Calculated properties

compound  symmetry  system  theory  remark  result  observed
Ta₂Se₅  P2/m, #10  -  r²SCAN+rVV10  -  calculated electronic band gap 0.00 eV  -
VZrHfTe₆  P3m1, #156  -  PBEsol  doubtful: it includes the strain energy of another functional's geometry  enthalpy of formation -0.66 eV per atom  -
In₃Sc₄N₇  R3m, #160  -  PET-OMAD-S (machine-learned potential)  -  Debye temperature Θ_D from the average sound velocity 622.8 K  -
3R-MoS₂  R3m, #160  biaxial ε_∥ = -2%, (0001) plane  PBE+D3(BJ)  -  strain component in the direction normal to (0001) 1.085 %  -
NbScO₄  Cmmm, #65  applied [001]–[100] shear of +6.75%  HSE06  -  calculated lowest direct bandgap 3.525 eV  unstrained NbScO4 (monoclinic wolframite-type, P2/c): band gap = 4.8 eV (powder, UV-vis diffuse reflectance)
Cs2TlBiF6  Fm-3m  -  PET-OMat-S (machine-learned potential)  without LO-TO splitting  highest Γ-point phonon frequency 440 cm-1  -
MnNbO2S2  Pm  at 8 GPa  PW91  -  net magnetization 0.63 μB per atom  -
ordered W₀.₅Mo₀.₅N  Pmm2, #25  uniaxial strain ε = -1.5% along [100]  LDA  -  cell volume per atom 9.8 Å³ per atom  -
beta-Si₃N₄  P6₃/m, #176  initial structure: P63  HSE06@PBE  -  calculated electronic band gap 5.72 eV  Si3N4 (amorphous): band gap = 5.0 eV (approximate value)
Na3SI  Pm-3m  -  HSE06@PBE  -  calculated lowest direct bandgap 3.418 eV  -
WMoTe4  P-6m2  +0.8% uniaxial strain along [1-100]  rVV10  -  average transverse strain -0.164 %  -
Co₃RuSi₄  R3, #146  biaxial ε_∥ = -2%, (0001) plane  LDA  -  density of states within about 0.2 eV of the Fermi energy 0.694 states/eV per atom; DOS spin polarization near E_F -6.54 %; highest spin moment of any atom 0.081 μ_B  -
ordered Hg₀.₂₅Zn₀.₇₅S₀.₇₅Te₀.₂₅  Cm, #8  uniaxially strained by +1.5% along [001], zero transverse strain  HSE06+D3(BJ)-ATM  -  calculated electronic band gap 0.85 eV  -
beta-NaFeO2-type ZnGeN₂  -  biaxial ε_∥ = +3%, (001) plane  PBEsol  -  average electron effective mass 0.16 mₑ  -
ordered Ga₀.₅In₀.₅N  P3m1, #156  -  SCAN  -  cell volume per atom 13.4 Å³ per atom  -
NbP  F4̄3m, #216  -  PBEsol  -  enthalpy of formation -0.02 eV per atom  -
ordered W₀.₅Mo₀.₅O₂  -  nanosheet  LDA  -  ionisation energy 6.79 eV  -
LaCuOSe  P4/nmm  -  PBE  without LO-TO splitting  highest Γ-point phonon frequency 423 cm-1  -
ordered Ga₀.₇₅Al₀.₂₅P  Cm, #8  biaxial ε_∥ = -2%, (010) plane  r²SCAN  -  hole effective mass m_h* harmonically averaged over directions 0.272 mₑ; strain energy per atom 10.38 meV atom⁻¹; half-trace of the in-plane stress tensor (compression negative) -4.044 GPa  -
Zn₂Cu₃Ca  Cmmm, #65  biaxial ε_∥ = -2%, (010) plane  WC  -  cell volume per atom 15.1 Å³ per atom  -
Co3NiSi4  R3  +1.5% biaxial strain in the (0001) plane  CHGNet 0.3.0 (machine-learned potential)  -  cell volume per atom 11.2 Å³ per atom  -
TaAl₂KO₆  P4mm, #99  -  RPBE  -  cell volume per atom 12.1 Å³ per atom  -
GeSc₂Se₄  -  nanosheet, biaxial in-plane strain ε = -1.5%  rev-vdW-DF2  -  strain energy per atom 3.956 meV atom⁻¹; average in-plane stress (tensile positive) -2.319 N/m  -
ordered Ge₀.₅Si₀.₅O₂  Cmmm, #65  applied [010]–[100] shear of +3%  HSE06@PBE  -  calculated electronic band gap 4.65 eV  -
CrTiHf₂N₄  P2/m, #10  biaxial ε_∥ = -1.5%, (100) plane  r²SCAN+rVV10  -  net magnetization 0.24 μB per atom  -
scheelite-type TcKO₄  I4₁/a, #88  pressurized to 6 GPa  PBE  without LO-TO splitting  highest Γ-point phonon frequency 937 cm-1  -
H₂TaBiS₆  R3, #146  keeping the H₂TaNbS₆ lattice  LDA  -  density of states within about 0.2 eV of the Fermi energy 0.456 states/eV per atom  -
HgBiO2  P4mm  at 2 GPa  PBE  -  a-axis length 3.977 angstrom; c 4.607 angstrom; density ρ 10.06 g/cm^3; average nearest-neighbor distance ⟨d_NN⟩ 2.290 angstrom; minimum first-shell distance around Hg 2.421 angstrom; maximum distance from Hg to its first-shell neighbors 2.421 angstrom  -
MoZrN₂  P6̄m2, #187  biaxial ε_∥ = -1%, (0001) plane  PBE  -  density of states within about 0.2 eV of the Fermi energy 0.435 states/eV per atom; average band velocity magnitude at E_F 2.631 10⁵ m/s  -
NiPtSi₂  Pmc2₁, #26  applied [100]–[010] shear of +1.5%  PBEsol  -  average nearest-neighbor distance ⟨d_NN⟩ 2.315 angstrom; minimum first-shell distance around Si 2.291 angstrom; maximum distance from Si to its first-shell neighbors 2.764 angstrom  -
Hf5C2N3  I4/mmm  +2.4% uniaxial strain along [001], other dimensions held  PET-OMat-S (machine-learned potential)  -  strain energy per atom 9.490 meV atom⁻¹; σ (uniaxial, tension positive) 10.06 GPa  -
GaInO₃  C2/m, #12  -  LDA  doubtful: it includes the strain energy of another functional's geometry  enthalpy of formation -1.87 eV per atom  -